First-principles data

| compound | space group | system | method | remark | result | measured |
|---|---|---|---|---|---|---|
| Pd | - | [001] axis strained uniaxially by +2.4% | GGA-PBE | - | (ρλ)_ab 4.296 10⁻¹⁶ Ω m²; ρ0 × λ (∥ c) 4.288 10⁻¹⁶ Ω m²; E(ε) − E(0) 2.260 meV per atom; uniaxial stress σ (positive in tension) 2.011 GPa | - |
| GePbC₂ | P-4m2 | - | LDA | - | mean atomic volume 14.0 Å³ per atom | - |
| Li | Fm-3m | - | PET-OMAD-S (machine-learned potential) | - | mean atomic volume 20.2 Å³ per atom | volume 21.35 Å³/atom (diffraction) |
| LuIn₃ | Pm-3m | - | LDA | - | mean atomic volume 22.0 Å³ per atom | volume 23.59 Å³/atom (diffraction) |
| AlB2-type ScB₂ | - | - | r²SCAN | - | ρ(300 K) 8.7 micro-ohm cm | resistivity 55 μΩ cm |
| Ge₅Si | P3m1 | - | GGA-PBEsol | without LO-TO splitting | highest phonon wavenumber at q = 0 (without LO–TO splitting) 392 cm^-1 | - |
| Nb₂WCN₂ | P-6m2 | - | MACE-MPA-0 (machine-learned potential) | - | heat of formation -0.53 eV per atom | - |
| BN | F-43m | +1% equibiaxial strain in (111) | LDA | - | calculated E_gap 4.33 eV | unstrained BN (cubic (zincblende), F-43m): band gap 6.0 eV (indirect) |
| CdMg₂N₂ | P-3m1 | - | GW (G0W0@PBE) | - | calculated E_gap 0.93 eV | - |
| Ga2AlN3 | I-4m2 | - | PBEsol+D3 | - | calculated Eg^dir 2.495 eV | Ga2AlN3 (alloy, P63mc): band gap 4.09 eV (film, photoluminescence peak) |
| ordered AlP₀.₅As₀.₅ | P-4m2 | +1% equibiaxial strain in (001) | HSE06@PBE | - | calculated Eg^dir 2.055 eV | - |
| HfSiO₄ | I4₁/amd | - | r²SCAN | doubtful | electron effective mass m* 9.15 m0 | - |
| fluorite-type BaCl₂ | - | pressurized to 4 GPa | GGA-PBEsol | - | mean atomic volume 28.8 Å³ per atom | BaCl2 (Fm-3m) at ambient pressure: volume 32.95 Å³/atom (diffraction) |
| Heusler LiPd₂Ge | Fm-3m | [001] axis strained uniaxially by -2% | GGA-PBEsol | - | theoretical density 9.044 g cm⁻³; average nearest-neighbor distance 2.594 Å; shortest Ge–neighbor distance in the first coordination shell 2.594 Å; longest Ge bond length in the first coordination shell 2.594 Å; average lateral strain 1.030 % | - |
| rhombohedral perovskite KNbO₃ | - | - | GGA-PBEsol | - | lattice parameter a 5.657 Å; c 6.946 Å; theoretical density 4.659 g cm⁻³; average nearest-neighbor distance 2.072 Å; shortest O–neighbor distance in the first coordination shell 1.902 Å; longest O bond length in the first coordination shell 2.111 Å | KNbO3 (orthorhombic, Amm2): density 4.617 g/cm³ |
| L12-ordered Au₃Ag | - | - | GGA-PBEsol | - | electron-phonon coupling constant λ 0.158; electronic MFP λe (T = 300 K) 35.13 nm | - |
| ScYAl₂N₄ | R3m | - | GGA-PBEsol | - | theoretical density 4.824 g cm⁻³; average nearest-neighbor distance 2.162 Å; lattice parameter a 3.099 Å; c 30.28 Å; ⟨dNN⟩ (Y site, 6-fold coordination) 2.321 Å | - |
| ordered Mg₀.₅Zn₀.₅O | P-6m2 | -1% equibiaxial strain in (0001) | optB88-vdW | - | directionally averaged hole effective mass (harmonic mean) 1.028 m0; E(ε) − E(0) 2.680 meV per atom; mean in-plane stress σ∥ (positive = tensile) -2.834 GPa | - |
| Ta₃TiC₄ | Pm-3m | - | GGA-PBEsol | - | theoretical density 12.35 g cm⁻³; average nearest-neighbor distance 2.206 Å; lattice parameter a 4.412 Å; average distance between Ta and its 6 nearest neighbours 2.206 Å; average distance between Ti and its 6 nearest neighbours 2.206 Å | - |
| wurtzite SiC | - | - | GGA-PBEsol | - | calculated Eg^dir 3.841 eV | SiC (cubic, F-43m): smallest direct gap 6.0 eV (300 K) |
| BeO | P42/mnm | +0.75% shear strain between [100] and [001] | PBEsol on HSE06 bands + spin-orbit coupling | - | isotropically averaged electron mobility μe at 300 K 456.7 cm² V⁻¹ s⁻¹ | - |
| rocksalt ZnO | Fm-3m | - | GW (G0W0@PBE) | - | calculated E_gap 2.26 eV | ZnO (phase not stated): band gap 3.44 eV (direct, extrapolated to 0 K) |
| B2 RuAl | Pm-3m | +1.6% uniaxial strain along [110] | r²SCAN | - | density of states within about 0.2 eV of the Fermi energy 0.751 states/eV per atom; average band velocity magnitude at EF 5.793 10⁵ m/s; Drude plasma energy ħω_p averaged over directions 7.965 eV; bulk resistivity × MFP, directional mean 5.612 10⁻¹⁶ Ω m²; E(ε) − E(0) 3.233 meV per atom; uniaxial stress σ (positive in tension) 4.840 GPa | - |
| sphalerite (ZnS) | - | -2% equibiaxial strain in (001) | Stillinger-Weber (force field) | - | mean atomic volume 19.5 Å³ per atom | unstrained ZnS (F-43m): volume 19.78 Å³/atom (diffraction) |
| ordered Ga₀.₅Al₀.₅N | R3m | [1-100] axis strained uniaxially by -1% | GGA-PBE | - | mean atomic volume 11.2 Å³ per atom | - |
| Ca2ZnN2 | I4/mmm | - | GGA-PBEsol | - | lowest optical phonon frequency at Γ (imaginary shown as negative) 160.9 cm^-1; isotropic average of the lattice thermal conductivity tensor at 300 K 11.36 W m⁻¹ K⁻¹; lattice thermal conductivity perpendicular to the c axis at 300 K 9.962 W m⁻¹ K⁻¹; κL along the c axis at 300 K 14.16 W m⁻¹ K⁻¹; orientation-averaged phonon thermal conductivity at 300 K for isotopically pure material 12.11 W m⁻¹ K⁻¹ | - |
| TiSiC₂ | R3m | [1-100] axis strained uniaxially by +2% | GGA-PBE | - | calculated Eg^dir 1.420 eV | - |
| NbIr | P4/mmm | - | PET-OMAD-S (machine-learned potential) | - | mean atomic volume 15.6 Å³ per atom | volume 15.65 Å³/atom (diffraction) |
| Ga₃P₂As | I-4m2 | - | GGA-PBE | - | directionally averaged hole effective mass (harmonic mean) 0.177 m0 | - |
| Li3Sb | Fm-3m | +1.6% uniaxial strain along [110] | GGA-PBEsol | - | bulk elastic modulus 33 GPa | - |
| Ag₃Au | Fm-3m | - | PET-OMAD-S (machine-learned potential) | - | elastic tensor component C11 114.8 GPa; elastic tensor component C12 128.2 GPa; elastic tensor component C44 66.48 GPa | - |
| hcp Na | - | - | r²SCAN | - | bulk elastic modulus 8 GPa | Na (Im-3m): bulk modulus 6.6 GPa (single crystal, 299 K, from single-crystal elastic constants) |